Computed values

r2SCAN+rVV10 gives CsLuUS5 (space group Cmcm) a me* along a of 7.8 m_0.

DFT (r2SCAN) predicts that BaAuSnGe2 (space group #107) has a density of states at the Fermi level with spin-orbit coupling of 0.25 per eV per atom.

DFT (r2SCAN) gives Sc12Fe6Sn (space group #204) a density of states at the Fermi level of 0.85 per eV per atom.

DFT (r2SCAN) gives La6Ga2Si (space group Immm) a formation energy from the elements of -0.5 eV per atom.

DFT (r2SCAN) predicts that SrZnF4 (space group #14) has a cell volume per atom of 14 A^3/atom. When SrZnF4 (I41/a) is measured, the volume is 14.42 Å³/atom (diffraction).

r2SCAN+rVV10 gives CmAt3 (space group R-3) a Bader basin volume averaged over Cm sites of 22.4 Å³ and a mean atoms-in-molecules (AIM) basin volume for At of 54.3 Å³.

r2SCAN+rVV10 predicts that Tl4TeSe2 (space group #63) has a solar absorptivity of the opaque material of 62 %, a visible light transmission (VLT) through a 10 nm film of 44 %, a width of the photon-energy range with hyperbolic dispersion of 0.00 eV and a mean imaginary dielectric constant ε₂ due to interband transitions at wavelengths of 800 to 2500 nm of 11.

hybrid DFT (HSE06) predicts that MnCrVS4 (space group #8) has a calculated electronic band gap of 0.3 eV.

DFT (r2SCAN) predicts that CuSn (space group #62) has a Cu-site Vzz of 2.54 ×10²¹ V/m², an EFG asymmetry parameter η at the Cu site of 0.62, a Cu quadrupolar coupling magnitude of 13.5 MHz, a Cu NQR frequency ν_NQR (highest line) of 7.18 MHz, a Sn-site Vzz of -8.82 ×10²¹ V/m² and an EFG asymmetry parameter η at the Sn site of 0.12.

DFT (r2SCAN) predicts that Sr3Ta4O12 (space group #204) has a Sr-site Vzz of -1.93 ×10²¹ V/m², an EFG asymmetry parameter η at the Sr site of 0.06, a Sr quadrupolar coupling magnitude of 14.2 MHz, a Sr NQR frequency ν_NQR (highest line) of 2.37 MHz, a Ta-site Vzz of 10.1 ×10²¹ V/m² and an EFG asymmetry parameter η at the Ta site of 0.00.

r2SCAN+SOC predicts that RbAs2Se4 (space group #2) has a r2SCAN Eg w/ SOC of 1.34 eV.

DFT (r2SCAN) gives FeIrP (space group #216) a highest spin moment in any atom-centred sphere of 2.03 Bohr magnetons.

r2SCAN+rVV10 predicts that Ga2GeBr8 (space group #12) has a mean atoms-in-molecules (AIM) basin volume for Ga of 12.6 Å³, a mean atoms-in-molecules (AIM) basin volume for Ge of 17.8 Å³ and a mean atoms-in-molecules (AIM) basin volume for Br of 37.8 Å³.

DFT (r2SCAN) predicts that Ti2InB2 (space group #65) has an ε2^inter(3 eV) of 15 and an ε2^inter(5 eV) of 12.

DFT (r2SCAN) gives K2Ca(SeO3)2 (space group #166) a mh (∥ ab) of 7.0 m_0 and an effective mass of holes in the c direction of 3.8 m_0.

DFT (r2SCAN) gives Sc4MgRh2Zn (space group R-3m) a volume-specific absorption cross-section σ_abs/V of a small sphere in H₂O (400–700 nm) of 17 μm²/μm³ and a volume-specific absorption cross-section σ_abs/V of a small sphere in H₂O (700–1350 nm) of 9.8 μm²/μm³.

hybrid DFT (HSE06) predicts that ferberite (iron tungstate) (space group #13) has a largest sphere-integrated Fe moment magnitude of 3.46 Bohr magnetons. When it is measured, the ordered moment is 4.75 μB (for Fe, 30 K, neutron powder diffraction).

DFT (r2SCAN) gives LaCu2In2 (space group I4/mmm) an unscreened Drude ħω_p of 5.29 eV, a smallest principal value of unscreened ħω_p of 4.35 eV, an energy of the lowest plasmon mode of 12.06 eV, a LSPR quality factor −ε′/ε″ (λ = 633 nm) of 0.32, a solar absorptivity of the opaque material of 39 % and a visible light transmission (VLT) through a 10 nm film of 34 %.

DFT (r2SCAN) predicts that CsHo(SeO4)2 (space group P-3) has a Bader partial charge averaged over Cs sites of 0.92 e, a Bader partial charge averaged over Ho sites of 2.33 e, a Bader partial charge averaged over Se sites of 3.03 e and a Bader partial charge averaged over O sites of -1.16 e.

DFT (r2SCAN) predicts that Mn2Ge (space group #194) has a ρλ along the worst axis of 34.4 ×10⁻¹⁶ Ω m².

DFT (r2SCAN) gives Ta2Rh4Zn3 (space group C2/m) a single-crystal elastic constant C46 of 1.3 GPa.

r2SCAN+U predicts that SrCaMnGaO5 (space group #5) has a mean atoms-in-molecules (AIM) basin volume for Sr of 15.8 Å³, a mean atoms-in-molecules (AIM) basin volume for Ca of 11.7 Å³, a mean atoms-in-molecules (AIM) basin volume for Mn of 7.9 Å³, a mean atoms-in-molecules (AIM) basin volume for Ga of 9.4 Å³ and a mean atoms-in-molecules (AIM) basin volume for O of 14.1 Å³.

DFT (r2SCAN) predicts that Hf2Ni2InBi (space group I-42d) has an E above hull of 0.0 meV/atom, an atomization energy per atom of 4.92 eV per atom, a ρ_calc of 11.45 g/cm³ and a ΔHf (incl. SOC) of -0.449 eV per atom.

DFT (r2SCAN) predicts that MgIr2Si2 (space group #139) has a volume-specific absorption cross-section σ_abs/V of a small sphere in H₂O (400–700 nm) of 16 μm²/μm³ and a volume-specific absorption cross-section σ_abs/V of a small sphere in H₂O (700–1350 nm) of 5.6 μm²/μm³.

r2SCAN+rVV10 gives YHgTc2O8 (space group P-3m1) a cell volume per atom of 20 A^3/atom.

r2SCAN+rVV10 shifted to the HSE06 gap gives C9H9F3N4O4 (space group P-1) a direct absorption onset at α = 1 μm⁻¹ of 4.46 eV, a calculated absorption onset relative to the band gap of 0.12 eV, a direct absorption onset at α = 10 μm⁻¹ of 4.46 eV, an α_dir(589 nm) of 0.00 per μm and a limiting efficiency of a 0.5-micrometre-thick solar cell based on the direct absorption spectrum of 0.0 %.

r2SCAN+rVV10 predicts that Sc5ZrSb6 (space group #12) has an ε2^inter(0.5 eV) of 7.9, an ε2^inter(0.75 eV) of 12, an ε2^inter(1 eV) of 11, an ε2^inter(1.25 eV) of 12, an ε2^inter(1.5 eV) of 13 and an ε2^inter(2 eV) of 16.

DFT (r2SCAN) gives BaIrZn2Sn (space group #123) a Fermi-level DOS projected onto Ba 5d orbitals (per eV per Ba atom) of 1.23, a Fermi-level DOS projected onto Ir 5d orbitals (per eV per Ir atom) of 0.67, a Fermi-level DOS projected onto Zn 3d orbitals (per eV per Zn atom) of 0.007, a Fermi-level DOS projected onto Sn 5s orbitals (per eV per Sn atom) of 0.017 and a Fermi-level DOS projected onto Sn 5p orbitals (per eV per Sn atom) of 0.57.

DFT (r2SCAN) gives CaMg13 (space group #226) an unscreened Drude ħω_p of 3.02 eV, an energy of the lowest plasmon mode of 10.27 eV, a LSPR quality factor −ε′/ε″ (λ = 633 nm) of 1.9, a solar absorptivity of the opaque material of 16 %, a visible light transmission (VLT) through a 10 nm film of 23 % and a mean imaginary dielectric constant ε₂ due to interband transitions at wavelengths of 800 to 2500 nm of 97.

DFT (r2SCAN) predicts that Pt8Sn (space group #139) has a G-modulus of 57.3 GPa, an elastic modulus (E) of 160 GPa, a Poisson ratio (ν) of 0.39, a ρ_calc of 19.7 g/cm³, a bulk modulus of 252 GPa and a universal anisotropy of 0.47.

r2SCAN+U+rVV10 gives KTiVCl6 (space group #15) an E above hull of 10 meV/atom and a ρ_calc of 2.43 g/cm³.

DFT (r2SCAN) predicts that MoIrGa (space group #107) has a Fermi-level DOS projected onto Mo 4d orbitals (per eV per Mo atom) of 1.22, a Fermi-level DOS projected onto Ir 5d orbitals (per eV per Ir atom) of 0.46, a Fermi-level DOS projected onto Ga 4s orbitals (per eV per Ga atom) of 0.037 and a Fermi-level DOS projected onto Ga 4p orbitals (per eV per Ga atom) of 0.18.